Simulation summary

## Sn₃Te [No. 123]
r2SCAN+rVV10 results
elastic shear modulus: 30 GPa
Young's modulus: 75 GPa

## olivine NaYGeO₄
DD-r2SCANH with spin-orbit coupling results
calculated VBM–CBM gap: 7.31 eV

## Cd₂ZnTe₂Se [No. 8]
r²SCAN results
magnetic moment per atom: 0.00 μB per atom

## wurtsalt ZnZrN₂ [No. 156]
r²SCAN results
κ_lat along the a axis at 300 K from the phonon Boltzmann equation in r2SCAN: 8.25 W/m·K
lattice thermal conductivity along the b axis at 300 K (BTE, r2SCAN): 8.25 W/m·K
lattice thermal conductivity along [001] at 300 K obtained by solving the BTE with r2SCAN force constants: 7.39 W/m·K
MFP below which phonons contribute 50% of κ_lat at 300 K (r²SCAN, BTE): 20.7 nm
average LTC at 300 K excluding isotope scattering, from r2SCAN Boltzmann transport calculations: 8.14 W/m·K
four-phonon contribution to the total scattering rate of heat-carrying phonons at 300 K (BTE, r2SCAN): 10.0 %

## RuSn2 [I4/mcm]
GGA-PBEsol results
bulk modulus B0: 137 GPa

## CuAlGeS₄ [No. 82]
HSE results
calculated VBM–CBM gap: 2.96 eV

## Heusler Pd₂ZrAl [No. 225], (110) face
r²SCAN results
specific surface energy: 1.50 J/m2

## NiGaW2O8 [Pc]
r2SCAN+U results
largest atomic magnetic moment: 1.68 μ_B
spontaneous magnetization: 0.00 T
FM stabilisation energy against the most favourable competing order: -22 meV per magnetic atom

## Be₂PbSiP₄ [No. 82]
r²SCAN results
E_form: -0.25 eV per atom

## NaAlO2 [Pna21]
r²SCAN results
bulk modulus B0: 88 GPa

## Ca₄ZnO₅ [No. 79]
DD-RSH-CAM with spin-orbit coupling results
calculated VBM–CBM gap: 6.29 eV

## Na₆Ge₂S₇ [No. 15], (112̄) face
r²SCAN results
remark: perhaps lowered by a distortion
specific surface energy: 0.36 J/m2

## Cs₂Se₃ [No. 36]
HSE results
calculated smallest direct band-gap energy Eg,dir: 1.73 eV

## Ti₅Te₄ [No. 87]
r2SCAN, from the optical spectrum results
ħω_p (Drude): 1.04 eV

## Ba₂TiOF₆ [No. 9]
r2SCAN+U+rVV10 results
volume: 15.1 Å³/atom
experiment: volume 15.49 Å³/atom (diffraction)

## Ag₂ZnSiS₄ [No. 7]
an optimally tuned hybrid with spin-orbit coupling results
calculated VBM–CBM gap: 3.46 eV
experiment: band gap 3.28 eV (monoclinic, direct)

## In₂HfS₃ [No. 11], (102̄) face
r²SCAN results
specific surface energy: 0.11 J/m2

## Pr₃PdPt₂Al₃ [No. 189]
r²SCAN results
theoretical density: 8.63 g/cm³
E_compound − E_competing phases: 31 meV/atom
DOS at the Fermi level: 0.62 per eV per atom

## AlGeP [No. 156]
ensemble Monte Carlo (on r2SCAN's valleys corrected by HSE06) results
electron drift velocity reduction from E_peak to 2E_peak (T = 600 K): 10 %
peak drift velocity vp of electrons at 600 K: 0.665 10⁷ cm/s
field strength at which the electron drift velocity rises to 90% of its maximum (T = 600 K): 91 kV/cm
Monte Carlo electron mobility along the field at 600 K: 110 cm²/Vs
average electron energy at 100 kV/cm and 600 K: 0.152 eV
electron ⟨v⟩ over the first 50 nm travelled at F = 100 kV/cm and T = 600 K: 0.63 10⁷ cm/s

## Ag₂CdGeTe₃S [No. 8], (010) face
r2SCAN+rVV10 results
remark: perhaps lowered by a distortion
specific surface energy: 0.48 J/m2

## Sc₂OsPb [No. 225]
r²SCAN results
theoretical density: 10.36 g/cm³
E_compound − E_competing phases: 235 meV/atom
energy of cohesion: 5.04 eV per atom
DOS at the Fermi level: 0.50 per eV per atom

## CdGeO3 [C2/c]
r2SCAN+rVV10, without spin-orbit coupling, over all directions results
CBM effective mass: 0.29 m_0

## Sc₃Co₂Ge₃ [No. 63]
r2SCAN+rVV10 results
bulk modulus B0: 119 GPa

## ZrNb₃O₆ [No. 148], gap: HSE06, wavelength: 589, thickness: 500
r2SCAN with independent particles and HSE06's gap, at long wavelengths results
zero-frequency IPA refractive index n(0): 2.674
independent-particle birefringence Δn in the long-wavelength limit: 0.036